DFT results

| Formula | Space group | measured | Method | Result |
|---|---|---|---|---|
| L12 IrMn₃ | - | a = 3.794 Å (γ', ordered Cu3Au type) | r2SCAN+D4 | lattice parameter along the a axis 3.804 Å |
| In₃Gd | Pm3̄m | a = 4.606 Å (powder, 297 K, X-ray diffraction) | revPBE | lattice parameter along the a axis 4.719 Å |
| Bi₂Ge₃O₉ | P6₃/m | a = 7.006, c = 9.786 Å (diffraction) | r2SCANh | lattice parameter along the a axis 6.998 Å; lattice constant c 9.869 Å |
| cubic ZrCaO₃ | - | a = 4.02 Å (diffraction) | PBE | lattice parameter along the a axis 4.135 Å |
| filled skutterudite Fe₄CaSb₁₂ | - | a = 9.159 Å (polycrystal, powder X-ray diffraction) | r2SCAN | lattice parameter along the a axis 9.199 Å |
| Cu₂CsI₃ | Cmcm | a = 10.505, b = 13.147, c = 6.072 Å (diffraction, on the paper's own axes) | vdW-DF-cx | lattice parameter along the a axis 10.011 Å; lattice parameter b 13.020 Å; lattice constant c 6.159 Å |
| BSb | F-43m | - | BLYP | lattice parameter along the a axis 5.355 Å |
| Cu2ZnSiS4 | Pmn21 | a = 7.437, b = 6.4, c = 6.139 Å (296 K, diffraction, on the paper's own axes) | MS2 | lattice parameter along the a axis 7.295 Å; lattice parameter b 6.404 Å; lattice constant c 6.115 Å |